Calculations on a neutral Ga vacancy (site 2 of 2) in Ga2AlInO6 (R3) (40-atom cell) with WC yield a total magnetization of the cell of 3 μB and a largest local magnetic moment (spin contribution) of 0.411 μB.
With r2SCAN+rVV10, we obtain for a neutral Pt vacancy (V_Pt) (next to 1 S and 5 Se) in Pt3S2Se4 (C2/m) (27-atom supercell) (remark: doubtful: the cell, or its vacuum, may be too small for this result) a DOS within ~0.4 eV of E_F of 0.168 states/eV per atom.
Calculations on MgGeAs2(110) (I-42d) (t_film = 4.2 Å) with r²SCAN yield a VBM depth below vacuum of 5.61 eV.
With GGA-PBEsol, we obtain for CuSiO3 (Cm) a mass density of 4.776 g/cm^3, an average nearest-neighbour interatomic distance of 1.728 Å, a lattice parameter a of 11.87 Å, a cell length b of 2.754 Å, a c-axis lattice parameter of 6.212 Å and an angle β between the conventional lattice vectors a and c of 106.9 °.
With GGA-PBEsol, we obtain for a (001) film of Ni2Cu3 (about 12 Å thick ({110} on the underlying cubic axes), with Rh for the outermost Cu) an average nearest-neighbour interatomic distance of 2.469 Å, a height difference Δz between the highest and lowest atoms of 11.21 Å and a distance from a substituted site to the nearest host atom in the film of 2.481 Å.
Calculations on the (010) surface of NiCu5 (C2/m) (3.8 Å film) with r²SCAN yield a DOS within ~0.2 eV of E_F of 0.524 states/eV per atom.
Calculations on Al3Cu2Ag(110) (P2/m) (t_film = 4.8 Å) with r²SCAN yield a γ_surf of 0.81 J/m2.
Calculations on the (0001) surface of Ni3S2 (R32) (7.0 Å film) with r²SCAN (remark: doubtful: it includes the strain energy of another functional's geometry) yield a γ_surf of 1.43 J/m2.
With r²SCAN, we obtain for Cd5HgS3Te3 (P3m1) a calculated energy separation between the highest filled and lowest empty states of 0.018 eV.
With HSE06@PBE, we obtain for the (110) surface of SnGeO4 (I41md) (6.9 Å film) an electron affinity (EA) of 5.95 eV.
Calculations on Cs2HfCl6 (Fm-3m) with HSE06@PBE yield a calculated band-gap energy of 5.73 eV. When Cs2HfCl6 (Fm-3m) is measured, the optical gap is 5.6 eV (powder, photoluminescence excitation maximum of the intrinsic 375 nm emission).
With r²SCAN, we obtain for Ni3CoZr2Si4 (C222) a formation energy per atom of -0.83 eV/atom.
Calculations on Ti4Ni4SnGeSi2 (Pm) with GGA-PBEsol yield a calculated band-gap energy of 0.00 eV.
Calculations on MnCoCTe(100) (Pmn2_1) (t_film = 8.8 Å) with r²SCAN yield a DOS within ~0.2 eV of E_F of 0.423 states/eV per atom, a near-E_F spin polarization of -5.48 % and a largest local magnetic moment (spin contribution) of 2.468 μB.
With GGA-PBEsol, we obtain for PdTiSi2 (P2_1/m) a formation energy per atom of -0.55 eV/atom.
Calculations on a neutral Ga vacancy (V_Ga) in GaSb (P3m1) (supercell of 36 atoms, under antimony-rich conditions) with r2SCAN+D4 (remark: doubtful: it includes the strain energy of another functional's geometry) yield a defect formation energy of 1.89 eV.
With MACE-MPA-0 (machine-learned potential), we obtain for Ni(110) (Fm-3m) (t_film = 11.0 Å) a γ_surf of 3.26 J/m2. As measured, Ni (Fm-3m) has a mean surface energy of 1.81 J/m² (solid at melting point).
Calculations on O substituting for N (site 3 of 4) in Mg2GeSiN4 (Pc) (1 in 16) with GGA-PBE yield a total magnetization of the cell of 0.999 μB and a largest local magnetic moment (spin contribution) of 0.283 μB.
Calculations on chalcopyrite InAgSe2(110) (I-42d) (t_film = 4.4 Å) with GGA-PBE yield a calculated band-gap energy of 1.78 eV. Experimentally, bulk InAgSe2 (I-42d) has a band gap of 1.2 eV (powder, optical band gap).
With GGA-PBEsol, we obtain for Nb2YLaO8 (C2) an avg. distance from Nb to its 4 NNs of 1.880 Å.
Calculations on PtZrGe (F-43m) with PET-OMat-S (machine-learned potential) yield an average volume per atom of 19.9 A^3/atom. Experiment gives PtZrGe (Pnma) a volume of 16.91 Å³/atom (295 K, diffraction).
Calculations on neutral interstitial O (O_i) in AlN (I4/mmm) (in-plane strain: -2% biaxial, plane: (001), cell size: 32 atoms, μ_N at the N-rich limit) with GGA-PBE (remark: doubtful) yield a defect formation energy of 3.15 eV.
Calculations on a two-dimensional structure of GaSe (P-6m2) (layer count 2) with HSE06@PBE yield a VBM depth below vacuum of 5.83 eV. Measurements on GaSe (P-6m2) find an ionisation energy of 5.4 eV (ultraviolet photoemission in ultrahigh vacuum).
With HSE06@PBE, we obtain for CaF2 (Fm-3m) a calculated band-gap energy of 9.19 eV. In experiments on it, the band gap is 12.5 eV.